First-principles data

According to DFT-LDA, trigonal HfVS3Se (space group P3m1, No. 156) has an atomic volume of 19 A^3/atom.

At the HSE level, trigonal HfZr2O6 (space group P-3m1, No. 164) shows a theoretical band gap Eg of 5.1 eV.

In the lab, GaSb (ZnS type, F-43m) shows a formation enthalpy of -41.7 kJ/mol (298 K). According to GGA-PBE, GaSb (space group P63/mmc) has a formation energy from the elements of 0.1 eV atom⁻¹.

At the HSE level, Al2NP (space group P3m1) shows a theoretical lowest direct band-gap energy E_dir of 0.184 eV.

At the GGA-PBEsol level, cubic HfW (space group Pm-3m, No. 221) (+0.8% isotropic strain within the (110) plane) (remark: without LO-TO splitting) shows a maximum zone-center phonon frequency (no LO-TO splitting) of 160 cm⁻¹.

According to rVV10, GeSn2ZnO4 (space group P4/nmm) has an atomic volume of 16 A^3/atom.

At the r²SCAN level, monoclinic GeCSi6 (space group Cm, No. 8) (-3.6% isotropic strain within the (100) plane) shows a unit-cell parameter a of 13.09 Å, a b-axis lattice constant of 3.530 Å, a c-axis lattice parameter of 5.957 Å, a calculated density of 3.068 g/cm3, an average nearest-neighbor distance ⟨dNN⟩ of 2.110 Å and a shortest Si–X distance (X in the first shell) of 1.913 Å.

At the GGA-PBE level, trigonal CoCuIn3 (space group P3m1, No. 156) (under biaxial strain of +2% in the (11-20) plane, other dimensions fixed) shows a density of states within about 0.2 eV of the Fermi energy of 0.428 states/eV per atom, a strain energy of 8.380 meV per atom and an average in-plane stress (tensile positive) of 3.534 GPa.

According to GGA-PBEsol, CoPdSi2 (space group P21) (+2.4% uniaxial strain along [100]) has a longest Co–X distance (X = first-shell neighbor) of 2.895 Å and an average transverse strain of -0.886 %.

According to r²SCAN, Rb2CsScF6 (space group I4/m) (+2.4% biaxial strain in the (110) plane) has a c-axis lattice parameter of 9.938 Å, a calculated density of 3.664 g/cm3, an average nearest-neighbor distance ⟨dNN⟩ of 2.282 Å, a shortest Rb–X distance (X in the first shell) of 2.876 Å, a longest Rb–X distance (X = first-shell neighbor) of 2.935 Å and an out-of-plane strain normal to (110) of -2.272 %.

According to LDA (VWN), cubic Nb3Mo (space group Fm-3m, No. 225) has a density of states within about 0.2 eV of the Fermi energy of 1.083 states/eV per atom and a Fermi velocity averaged over the Fermi surface of 5.735 10⁵ m/s.

At the GGA-PBE level, WSnS4 (space group Cmmm) (at 3 GPa) shows an atomic volume of 21 A^3/atom.

Experimentally, GaAs (zincblende, F-43m) has a Debye temperature of 346 K (from elastic constants). At the PET-OMat-S (machine-learned potential) level, rock-salt GaAs (space group Fm-3m) shows a Debye characteristic temperature from elastic data of 218.5 K.

At the GGA-PBEsol level, trigonal YInAlN3 (space group P3m1, No. 156) (-2% isotropic strain within the (0001) plane) shows an effective mass of electrons of 0.42 m₀.

According to GGA-PBE, monoclinic IrCoGeSi (space group P21, No. 4) (-1.5% uniaxial deformation along [100]) (remark: doubtful) has a density of states within about 0.2 eV of the Fermi energy of 0.261 states/eV per atom.

According to GGA-PBE, trigonal NbSnS2Se2 (space group P3m1, No. 156) has a density of states within about 0.2 eV of the Fermi energy of 0.544 states/eV per atom.

According to PBE+U, monoclinic Ba2CoGa3O8 (space group P21, No. 4) has a net magnetization of 0.0 μ_B/atom.

According to MACE-MPA-0 (machine-learned potential), Ti3PtSi4 (space group Pm) (remark: without LO-TO splitting) has a maximum zone-center phonon frequency (no LO-TO splitting) of 357 cm⁻¹.

According to r²SCAN, cubic perovskite rubidium triiodoplumbate has an effective mass of electrons of 0.18 m₀.

According to GGA-PBEsol, rhombohedral AlGaO3 (space group R3c, No. 161) (under biaxial strain of +2% in the (11-20) plane, other dimensions fixed) has an average nearest-neighbor distance ⟨dNN⟩ of 1.906 Å, a shortest Ga–X distance (X in the first shell) of 1.929 Å and a longest Ga–X distance (X = first-shell neighbor) of 2.134 Å.

According to GGA-PBE, cubic Ca4Al6O12S (space group I-43m, No. 217) has a calculated density of 2.410 g/cm3, an average nearest-neighbor distance ⟨dNN⟩ of 1.904 Å, a unit-cell parameter a of 9.096 Å and a ⟨dNN⟩ (Ca site, 3-fold coordination) of 2.285 Å.

At the GFN1-xTB (tight binding) level, InN (space group P-6m2) shows a ΔE relative to the WZ phase of 384.6 meV per atom.

According to GGA-PBEsol, cubic AsTe (space group Fm-3m, No. 225) (+0.8% uniaxial deformation along [111]) has an atomic volume of 25 A^3/atom.

At the PW91 level, orthorhombic TaVN2 (space group Imm2, No. 44) shows a formation energy from the elements of -1.4 eV atom⁻¹.

At the PET-OMat-S (machine-learned potential) level, rock-salt ScN (space group Fm-3m) (-2% biaxial strain in the (001) plane) shows a strain energy of 13.16 meV per atom and an average in-plane stress (tensile positive) of -9.581 GPa.

According to GGA-PBE, zeta-Fe2N-type tungsten hemicarbide (-1.6% isotropic strain within the (001) plane) has an atomic volume of 12 A^3/atom.

At the r²SCAN level, orthorhombic TiNbGe2 (space group Cmmm, No. 65) (under 5 GPa) shows an atomic volume of 16 A^3/atom.

According to r²SCAN, monoclinic In4B2As3Sb3 (space group C2, No. 5) (remark: doubtful: the gap is so narrow that the bands may be inverted) has a directional harmonic mean hole mass ⟨1/mh*⟩⁻¹ of 0.063 m₀.

According to revPBE+D3(BJ), cinnabar (mercury(II) sulfide) (-2% isotropic strain within the (0001) plane) has a frequency of the lowest Γ-point optical mode (negative values denote imaginary frequencies) of 35.46 cm⁻¹.

According to DFT-LDA, orthorhombic Sc3BN4 (space group Cmc21, No. 36) has a theoretical lowest direct band-gap energy E_dir of 1.139 eV.

When MnBi2Te4 (R-3m) is measured, the ordered moment is 4.04 μB (for Mn, 10 K, neutron powder diffraction). According to vdW-DF2, rhombohedral MnBi2Te4 (space group R-3m, No. 166) has a largest atomic spin magnetic moment of 4.571 Bohr magnetons.

At the PW91 level, orthorhombic RhIrO4 (space group Cmmm, No. 65) (-2% isotropic strain within the (100) plane) shows a density of states within about 0.2 eV of the Fermi energy of 0.530 states/eV per atom, a strain energy of 17.58 meV per atom and an average in-plane stress (tensile positive) of -13.71 GPa.